Computed values

Compound; Symmetry; experiment; Functional; Result
MgMnI4; C2/m; -; r²SCAN+U+rVV10 shifted to the HSE06 gap; "index of refraction for 589 nm light polarized perpendicular to the bc-plane 2.15; refractive index at 589 nm for light polarized along c 2.20; real part of the refractive index for E ∥ b at 589 nm 2.20"
Ba3SrTc2N6; P-3m1; -; r²SCAN shifted to the HSE06 gap; "calculated absorption threshold measured from the band-gap energy 0.18 eV; direct absorption onset at α = 10 μm⁻¹ 3.98 eV; coefficient of direct absorption for 589 nm light 0.00 per μm; ideal solar cell efficiency for a 0.5 μm thick absorber with direct absorption only 9.4 %"
Hf3Fe4P4; Immm; -; r2SCAN meta-GGA; "abs(m_spin) on Fe (SOC) 2.14 μ_B; total spin moment (SOC included) 7.91 μB per formula unit"
Eu2Ti2O7 pyrochlore; -; -; r2SCAN meta-GGA; "O 2p orbital occupancy per atom 4.9; occupied O 2p band centre relative to the VBM -2.60 eV"
IrTe6Br3; R-3c; -; r²SCAN+rVV10; "density of states effective mass for electrons 1.1 m_e; effective density of states in the conduction band at 300 K 2.7e+19 cm^-3; gap to the next-higher conduction band 0.12 eV; mh 1.0 m_e; effective hole mass for density of states calculations 1.6 m_e; 300 K effective density of valence-band states NV 5.2e+19 cm^-3"
C10H13Cl3N4Ni; Cc; -; r²SCAN+rVV10; saturation magnetization 0.069 T
Ba2RhPtN; P4/mmm; -; r²SCAN+rVV10; "d ln μ/d ln V of the magnetic moment μ 2.15; bulk modulus B 69.2 GPa"
UPt3; P63/mmc; plasma energy = 2.6 eV (polycrystal, 1.2 K); r2SCAN meta-GGA; "bare conduction-electron plasma energy Ep 2.92 eV; unscreened plasma energy (minimum over polarisation directions) 2.44 eV; lowest-energy plasmon 13.31 eV; fraction of incident sunlight absorbed by an opaque specimen 48 %; visible light transmission (VLT) through a 10 nm film 20 %; width of the photon-energy range with hyperbolic dispersion 0.00 eV"